Computed values

Compound & Case & Theory & Remark & V/N [A^3/atom] & measured \\
\hline
β-HgS & ε$_{biax}$ = +0.75% in the (001) plane & HSE06 hybrid DFT & doubtful: the k-mesh, or the interpolation on it, may be too coarse & 26.2 & unstrained HgS (F-43m): volume 25.05 Å³/atom (diffraction) \\